DFT results

Compound & Symmetry & System & Functional & Remark & Result & lab value \\
\hline
orthorhombic LaAg$_3$Al$_2$ & Cmmm, orthorhombic & - & SOGGA & - & density of states within about 0.2 eV of the Fermi level 0.433 states/eV per atom & - \\
ScAlSn & Cmcm & - & DFT-HSE06 & - & calculated band gap 0.0 eV & - \\
cubic Sr$_3$MgO & Pm$\bar{3}$m, cubic & - & vdW-DF & - & bulk modulus 35 GPa & - \\
monoclinic Ba$_3$MgZn$_2$Cu$_6$ & C2/m, monoclinic & - & DFT (LDA) & - & energy of mixing from BaMgCu2 and BaZnCu2 in the R-3m structure 6.773 meV/atom & - \\
orthorhombic In$_2$Ga$_3$P$_3$O$_3$ & Pmm2, orthorhombic & - & AM05 & - & hole mass (harmonic mean over directions) 0.244 m_e & - \\
monoclinic AlBN$_2$ & Cm, monoclinic & -0.75% biaxial strain in the (001) plane & DFT (LDA) & - & energy relative to the unstrained cell 1.780 meV/atom; mean in-plane stress, positive in tension -4.207 GPa & - \\
tetragonal TiAuAg$_2$ & I4/mmm, tetragonal & - & rSCAN & doubtful: it relaxed to a cell whose proportions differ from the given one's by over 8% & magnetic moment 0.3 μB per atom & - \\
orthorhombic Na$_4$InI$_5$ & Immm, orthorhombic & - & DFT-r2SCAN & - & hole mass (harmonic mean over directions) 0.517 m_e & - \\
tetragonal HfPd$_2$Ni & I4/mmm, tetragonal & - & LDA (VWN) & - & density of states within about 0.2 eV of the Fermi level 0.546 states/eV per atom; mean Fermi velocity 3.424 10⁵ m/s & - \\
rhombohedral NiRhF$_6$ & R$\bar{3}$, rhombohedral & on the lattice of ZnRhF6 & CHGNet 0.3.0 (machine-learned potential) & - & lowest optical phonon at the zone centre (negative if imaginary) 103.5 cm⁻¹ & - \\
Ca6Si2SO & C2/m & - & MACE-MPA-0 (machine-learned potential) & - & elastic Debye temperature 357.2 K & - \\
tetragonal NbSbO$_5$ & P4/n, tetragonal & - & DFT (LDA) & - & electron effective mass 0.54 electron masses & - \\
CsScCdF6 & P312 & - & HSE06+BSE & - & binding energy of the lowest direct exciton 2.240 eV; energy of the lowest bright exciton 5.063 eV; refractive index at 589 nm with excitons 1.525 & - \\
hexagonal HfVCS & P$\bar{6}$m2, hexagonal & - & vdW-DF2 & - & calculated band gap 0.0 eV & - \\
cubic Tl$_4$As$_3$Bi & P$\bar{4}$3m, cubic & - & GAM & - & Poisson's ratio (Hill average) 0.295; longitudinal speed of sound in a polycrystal 2.446 km/s; transverse speed of sound in a polycrystal 1.318 km/s; elastic Debye temperature 130.8 K & - \\
YRhAl5 & P4/mmm & - & MACE-MPA-0 (machine-learned potential) & without LO-TO splitting & highest zone-center phonon 351 cm⁻¹ & - \\
trigonal TiHfPtSe$_6$ & P312, trigonal & - & vdW-DF2 & - & formation energy -0.9 eV per atom & - \\
tetragonal Li$_2$BaBiP & I4mm, tetragonal & - & DFT-PBEsol & - & formation energy -0.7 eV per atom & - \\
orthorhombic Rb$_3$KI$_4$ & Cmmm, orthorhombic & -3% biaxial strain in the (001) plane & SCAN+rVV10 & - & energy relative to the unstrained cell 6.715 meV/atom; mean in-plane stress, positive in tension -0.784 GPa & - \\
Ag2Au2SnPbO4 & C2 & -1% biaxial strain in the (001) plane & DFT-r2SCAN & without LO-TO splitting & highest zone-center phonon 554 cm⁻¹ & - \\
CdIn2GeAs4 & I-42m & - & DFT-PBEsol & - & lattice constant a 6.019 Å; lattice constant c 11.73 Å; density 5.581 g/cm³; mean distance to the nearest neighbour 2.518 Å; mean distance from As to its 4 nearest neighbours 2.587 Å & - \\
orthorhombic BeSiN$_2$ & - & at 2.5 GPa & DFT-r2SCAN & - & volume 8 Å³ per atom & BeSiN2 (Pna21) at ambient pressure: volume 8.36 Å³/atom (diffraction) \\
trigonal CaCr$_2$As$_2$ & P$\bar{3}$m1, trigonal & - & DFT (LDA) & not the ground state; doubtful: it relaxed to a cell whose proportions differ from the given one's by over 8% & volume 17 Å³ per atom & - \\
rhombohedral MgFeF$_6$ & R$\bar{3}$, rhombohedral & - & DFT-r2SCAN & - & lowest optical phonon at the zone centre (negative if imaginary) -702.0 cm⁻¹ & - \\
beta-HfMo$_2$O$_8$ & C2/c, monoclinic & -3% uniaxial strain along [100] & DFT-HSE06 & - & lowest optical phonon at the zone centre (negative if imaginary) 74.66 cm⁻¹ & - \\
tetragonal Pt$_2$AgGa & P4/mmm, tetragonal & - & DFT-r2SCAN & - & resistivity from phonons at 300 K (in the basal plane) 4.141 μΩ cm; resistivity from phonons at 300 K (along c) 3.288 μΩ cm; electron-phonon coupling constant λ 0.158; electrons' mean free path at 300 K 34.19 nm & - \\
orthorhombic Hf$_3$PbO$_8$ & Immm, orthorhombic & -3% biaxial strain in the (001) plane & rev-vdW-DF2 & - & volume 12 Å³ per atom & - \\
orthorhombic YZn$_2$AlGa & F222, orthorhombic & - & r2SCAN+rVV10 & - & volume 18 Å³ per atom & - \\
211 MAX phase Ta$_2$AlC & - & - & SCAN+rVV10 & - & volume 14 Å³ per atom & - \\
delafossite PdCoO$_2$ & R$\bar{3}$m, rhombohedral & - & DFT-r2SCAN & - & lattice constant a 2.826 Å; lattice constant c 17.75 Å; density 8.006 g/cm³; mean distance to the nearest neighbour 1.919 Å; shortest distance from Co to its first shell of neighbours 1.893 Å; longest distance from Co to its first shell of neighbours 1.893 Å & a = 2.83, c = 17.745 Å (3R delafossite, powder X-ray diffraction) \\
cubic MoMn$_2$Al & Fm$\bar{3}$m, cubic & - & PET-OMat-S (machine-learned potential) & - & lowest optical phonon at the zone centre (negative if imaginary) 180.8 cm⁻¹ & - \\
MgCu2B2 & I4/mmm & - & DFT-PBEsol & without LO-TO splitting & highest zone-center phonon 875 cm⁻¹ & - \\